Calculated properties

SrBi2ZrO6 (R3, rhombohedral), under 4 GPa pressure / PBEsol / lowest Γ-point phonon frequency excluding acoustic modes (imaginary reported as negative): 92.33 cm⁻¹ / average high-frequency dielectric constant: 5.854 / isotropically averaged refractive index n(λ → ∞): 2.420 / refractive index difference ne − no: -0.102
TaW5 (Cmmm, orthorhombic), [001] axis strained uniaxially by -3.6% / EAM (force field) / lowest Γ-point phonon frequency excluding acoustic modes (imaginary reported as negative): 123.6 cm⁻¹
LaBiAl2O6 (Imm2, orthorhombic), [100] axis strained uniaxially by +1.5% / SevenNet-0 (machine-learned potential) / lowest Γ-point phonon frequency excluding acoustic modes (imaginary reported as negative): -41.95 cm⁻¹
RbAuICl (R3m) / SevenNet-0 (machine-learned potential) / lowest Γ-point phonon frequency excluding acoustic modes (imaginary reported as negative): 37.37 cm⁻¹
Mg2YIr2 (I4/mmm, tetragonal), at the lattice parameters of Mg2YFe2 / MACE-MPA-0 (machine-learned potential) / lowest Γ-point phonon frequency excluding acoustic modes (imaginary reported as negative): 60.11 cm⁻¹
W2IrNi (Pmm2, orthorhombic) / PBEsol / lowest Γ-point phonon frequency excluding acoustic modes (imaginary reported as negative): 94.51 cm⁻¹ / EPC constant λ: 0.354 / electron mean free path (EMFP) at 300 K: 6.582 nm
Sc2MgO4 (R3m, rhombohedral) / PBEsol / lowest Γ-point phonon frequency excluding acoustic modes (imaginary reported as negative): 109.7 cm⁻¹
beta-Ge3N4 (P63/m, hexagonal), biaxial ε∥ = -2%, (10-10) plane / r2SCAN / lowest Γ-point phonon frequency excluding acoustic modes (imaginary reported as negative): 112.7 cm⁻¹ / average high-frequency dielectric constant: 4.700 / isotropically averaged refractive index n(λ → ∞): 2.168 [measured: unstrained Ge3N4 (Fd-3m): refractive index = 2.4 (Brillouin scattering combined with laser ultrasonics)]
Hg4Se3Te (R3m, rhombohedral) / PET-MAD-S 1.6 (machine-learned potential) / lowest Γ-point phonon frequency excluding acoustic modes (imaginary reported as negative): 18.03 cm⁻¹
YAuOS (R-3m, rhombohedral) / SevenNet-l3i5 (machine-learned potential) / lowest Γ-point phonon frequency excluding acoustic modes (imaginary reported as negative): -88.61 cm⁻¹
stannite Cu2HgGeS4 (I-42m, tetragonal), [110] axis strained uniaxially by -0.75% / MACE-MPA-0 (machine-learned potential) / lowest Γ-point phonon frequency excluding acoustic modes (imaginary reported as negative): 41.15 cm⁻¹
CaSrMgMoO6 (F-43m) / LDA / lowest Γ-point phonon frequency excluding acoustic modes (imaginary reported as negative): -192.2 cm⁻¹
VZrCN (P4/nmm) / MACE-MPA-0 (machine-learned potential) / lowest Γ-point phonon frequency excluding acoustic modes (imaginary reported as negative): 106.2 cm⁻¹
TaRu3 (P63/mmc) / r2SCAN / lowest Γ-point phonon frequency excluding acoustic modes (imaginary reported as negative): 47.41 cm⁻¹
Ag2CdSiSe4 (I-42m, tetragonal) / LDA / lowest Γ-point phonon frequency excluding acoustic modes (imaginary reported as negative): 27.45 cm⁻¹
In5P3As2 (R3m) / r2SCAN / lowest Γ-point phonon frequency excluding acoustic modes (imaginary reported as negative): 34.66 cm⁻¹ / directionally averaged lattice thermal conductivity κL at 300 K: 28.60 W/m·K / in-plane (⊥ c) lattice thermal conductivity at 300 K: 30.25 W/m·K / direction-averaged lattice contribution to the thermal conductivity at 300 K with every element isotopically pure: 28.69 W/m·K
Te2Se (P63mc, hexagonal), under 3 GPa pressure / r2SCAN+D3(BJ) / lowest Γ-point phonon frequency excluding acoustic modes (imaginary reported as negative): 28.18 cm⁻¹
SbGa2NAs2 (Imm2, orthorhombic) / PET-MAD-S 1.6 (machine-learned potential) (remark: doubtful: it relaxed to a cell whose proportions differ from the given one's by over 8%) / lowest Γ-point phonon frequency excluding acoustic modes (imaginary reported as negative): 58.75 cm⁻¹
LiMgZrAu (F-43m) / PBEsol / lowest Γ-point phonon frequency excluding acoustic modes (imaginary reported as negative): 145.6 cm⁻¹
BaNiIn (P63/mmc, hexagonal) / MACE-MPA-0 (machine-learned potential) / lowest Γ-point phonon frequency excluding acoustic modes (imaginary reported as negative): 44.78 cm⁻¹
Ag2ZnSiO4 (Pc, monoclinic) / r2SCAN / lowest Γ-point phonon frequency excluding acoustic modes (imaginary reported as negative): 40.14 cm⁻¹
Zr2VMo2 (R-3m, rhombohedral), at the lattice parameters of Ti2VMo2 / HSE06 / lowest Γ-point phonon frequency excluding acoustic modes (imaginary reported as negative): 177.1 cm⁻¹
YSH (P63/mmc, hexagonal) / PBEsol / lowest Γ-point phonon frequency excluding acoustic modes (imaginary reported as negative): 131.8 cm⁻¹
La2W4SiGe3C2 (I4mm, tetragonal), [110] axis strained uniaxially by +1.6% / r2SCAN / lowest Γ-point phonon frequency excluding acoustic modes (imaginary reported as negative): 40.48 cm⁻¹
ScNiCoIn (F-43m, cubic) / GAM / lowest Γ-point phonon frequency excluding acoustic modes (imaginary reported as negative): 172.9 cm⁻¹
TaNbRu4Pt2 (I4/mmm, tetragonal) / SevenNet-l3i5 (machine-learned potential) / lowest Γ-point phonon frequency excluding acoustic modes (imaginary reported as negative): -38.41 cm⁻¹
SrCa2O3 (P-3m1, trigonal) / PBEsol / lowest Γ-point phonon frequency excluding acoustic modes (imaginary reported as negative): 118.5 cm⁻¹ / average high-frequency dielectric constant: 3.886 / directionally averaged lattice thermal conductivity κL at 300 K: 8.419 W/m·K / in-plane (⊥ c) lattice thermal conductivity at 300 K: 8.880 W/m·K / c-axis lattice thermal conductivity at 300 K: 7.496 W/m·K / direction-averaged lattice contribution to the thermal conductivity at 300 K with every element isotopically pure: 8.489 W/m·K
Mn2Fe3 (Fmmm) / MEAM (force field) / lowest Γ-point phonon frequency excluding acoustic modes (imaginary reported as negative): 59.33 cm⁻¹
Zr2Rh6B (Fm-3m, cubic) / HSE06 / lowest Γ-point phonon frequency excluding acoustic modes (imaginary reported as negative): 123.0 cm⁻¹
RbLi2InBr5Cl (P1, triclinic) / r2SCAN / lowest Γ-point phonon frequency excluding acoustic modes (imaginary reported as negative): 39.14 cm⁻¹ / average high-frequency dielectric constant: 2.784 / isotropically averaged refractive index n(λ → ∞): 1.669
LaIBr2 (Cmc21, orthorhombic), [100] axis strained uniaxially by +1% / HSE06+D3(BJ) / lowest Γ-point phonon frequency excluding acoustic modes (imaginary reported as negative): 51.38 cm⁻¹
NbWSi2C4 (P3m1, trigonal) / PBEsol / lowest Γ-point phonon frequency excluding acoustic modes (imaginary reported as negative): 80.10 cm⁻¹